Calculated properties

## tetragonal TaNb$_4$Ge$_3$ (space group I4/mcm)
r²SCAN results
theoretical band gap: 0.0 eV

## trigonal Sr$_3$Ga$_3$Ge$_2$TaO$_{14}$ (space group P321)
HSE results
theoretical band gap: 5.3 eV

## KY(SeO3)2 (space group Pnma)
r²SCAN results
theoretical band gap: 4.7 eV

## monoclinic Ca$_2$WO$_5$ (space group P2$_1$/c)
HSE results
theoretical band gap: 4.2 eV

## orthorhombic Hg$_4$Te$_3$Se (space group Pmn2$_1$)
HSE results
theoretical band gap: 0.0 eV

## rhombohedral Pb$_2$TeS (space group R-3m)
HSE results
theoretical band gap: 1.0 eV

## tetragonal AgCuCdSiTe$_4$ (space group I-4)
HSE results
theoretical band gap: 1.2 eV

## monoclinic NaCuSe$_2$ (space group P2$_1$/c)
r²SCANh results
theoretical band gap: 1.0 eV

## orthorhombic BaCaGe (space group Pnma)
HSE results
theoretical band gap: 0.7 eV

## orthorhombic Ag$_3$PbF$_6$ (space group Cmmm)
HSE results
theoretical band gap: 1.2 eV

## Zn3TeS2 (space group Cc)
HSE results
theoretical band gap: 2.6 eV

## tetragonal MgGa$_2$S$_4$ (space group I-4)
r²SCAN+rVV10 results
theoretical band gap: 3.4 eV

## trigonal K$_2$Cd$_2$Si$_2$O$_7$ (space group P-31m)
PBE0 results
theoretical band gap: 5.1 eV

## orthorhombic MgBr$_2$ (space group Ibam)
HSE06+D3 results
theoretical band gap: 5.3 eV
observed: MgBr2 (P-3m1): band gap 8.2 eV

## Ga2AlN3 (space group Cmc21)
HSE results
theoretical band gap: 4.1 eV
observed: Ga2AlN3 (alloy, P63mc): band gap 4.09 eV (film, photoluminescence peak)

## tetragonal RaSrTi$_2$O$_6$ (space group P4/mmm)
DD-r²SCANH with spin-orbit coupling results
theoretical band gap: 3.5 eV